Computed values

1. Co₄HfZrSi₄ in Cmmm, uniaxial strain ε = -1.5% along [010]: PBE theoretical bandgap energy 0.00 eV
2. GeSi₃O₈ in C2/m, uniaxial strain ε = -1% along [001]: LDA directional harmonic mean hole mass ⟨1/m_h*⟩⁻¹ 1.220 m0, energy relative to the unstrained structure 0.806 meV/atom, axial stress under uniaxial loading (tensile positive) -2.890 GPa
3. Y₂Sc₅InN₈ in Cmmm: PET-OMat-S (machine-learned potential) cell volume per atom 12.6 Å^3/atom
4. LiZrNbCo in Pmm2: PBE electronic density of states near the Fermi level (within about 0.2 eV) 0.972 states/eV per atom
5. BaSrZrSnO6 in F-43m, +2.4% biaxial strain in the (001) plane: rigid-ion Morse (force field) energy relative to the unstrained structure 16.57 meV/atom, mean in-plane normal stress in the tension-positive convention 7.384 GPa
6. SnSi3C4 in P-43m, -3.6% uniaxial strain along [111]: HSE06@PBE theoretical bandgap energy 2.27 eV
7. CsCl-type CoSi in Pm-3m: PBE electronic density of states near the Fermi level (within about 0.2 eV) 0.883 states/eV per atom, ⟨v_F⟩ 2.566 10⁵ m/s, near-E_F spin polarization -55.27 %, highest spin moment of any atom 0.545 μ_B, ΔE relative to P213 209.8 meV/atom
8. zinc-blende GaSb in F-43m: LAK ν (Hill average) 0.233, estimated Vickers hardness (empirical correlation) 4.013 GPa, speed of sound (longitudinal, polycrystalline) 3.837 km s⁻¹, polycrystalline shear wave velocity 2.265 km s⁻¹, elastic-constant Debye temperature T_D 238.7 K; vs experimental value: Poisson's ratio = 0.31 (zincblende), Knoop hardness = 450 kgf/mm² (25 g load, orientation-dependent), longitudinal speed of sound = 4.3 km/s, transverse speed of sound = 2.52 km/s, Debye temperature = 269 K (zincblende, calorimetric, low-temperature limit)
9. ScZn₂ in I4/mmm: PBEsol (remark: without LO-TO splitting) highest phonon wavenumber at q = 0 (without LO–TO splitting) 208 1/cm
10. zinc blende ZnTe, +3.6% equibiaxial strain in (001): r2SCAN directional harmonic mean hole mass ⟨1/m_h*⟩⁻¹ 0.221 m0, energy relative to the unstrained structure 14.57 meV/atom, mean in-plane normal stress in the tension-positive convention 2.209 GPa; vs experimental value: unstrained ZnTe (zincblende, F-43m): hole mass = 0.6 m_e
11. cubic CsO4Cl in F-43m, +1.2% biaxial strain in the (111) plane: PBE cell volume per atom 22.3 Å^3/atom; vs experimental value: unstrained CsO4Cl (F-43m): volume = 21.01 Å³/atom (diffraction)
12. Ta₃V₃C₂N in P3: SevenNet-l3i5 (machine-learned potential) Voigt–Reuss–Hill shear modulus 83.16 GPa, modulus of elasticity (Hill average) 225.1 GPa, stiffness matrix element C11 369.9 GPa, stiffness matrix element C12 214.9 GPa, stiffness matrix element C13 199.1 GPa, stiffness matrix element C33 342.6 GPa
13. InGa₂AlAs₄ in R3m: PBE+D4 (remark: doubtful: it includes the strain energy of another functional's geometry) ΔH_f -0.26 eV atom⁻¹
14. MgZnF₄ in Cmmm, uniaxial strain ε = +0.8% along [010]: PET-MAD-S 1.6 (machine-learned potential) minimum optical phonon frequency ω_min at the Γ point (imaginary modes negative) 76.67 1/cm
15. HfNb₄VN₆ in P3m1: PBEsol cell volume per atom 10.3 Å^3/atom
16. Fe₂Pt₃Ni₃ in P4mm: AM05 magnetic moment 1.14 μ_B/atom
17. PdNiSi2 in Pmc21: MACE-MPA-0 (machine-learned potential) cell volume per atom 13.4 Å^3/atom
18. TiSi₄C₅ in I4̄m2: GFN1-xTB (tight binding) theoretical direct gap E_g,dir 0.885 eV
19. PtCoO₂ delafossite, -0.75% equibiaxial strain in (112̄0): PBEsol cell volume per atom 10.0 Å^3/atom
20. perovskite-type RbNbO3 in Amm2, +1.2% uniaxial strain along [001]: PBE0 theoretical bandgap energy 4.37 eV
21. MgZnO₂ in C2/m: r2SCAN theoretical bandgap energy 2.75 eV; vs experimental value: MgZnO2 (alloy, P63mc): band gap = 4.5 eV (film)
22. Sr₃HfMn₂O₉ in P4mm, -2.25% equibiaxial strain in (001): PET-OMat-S (machine-learned potential) energy relative to the unstrained structure 11.58 meV/atom, mean in-plane normal stress in the tension-positive convention -5.389 GPa
23. CdZnSe₂ in P3m1, under an applied pressure of 6 GPa: HSE06@PBE theoretical direct gap E_g,dir 1.854 eV; vs experimental value: CdZnSe2 (alloy, F-43m) at ambient pressure: band gap = 2.1 eV (experimental value quoted from Adachi's 2009 compilation)
24. VHfCN in R3m: PBEsol lattice parameter along the a axis 3.076 Å, length of lattice vector c 14.93 Å, density ρ 10.40 g/cm3, nearest-neighbor distance averaged over all atoms 2.136 Å, shortest center-to-vertex distance in the N coordination polyhedron 2.149 Å, longest N bond length in the first coordination shell 2.215 Å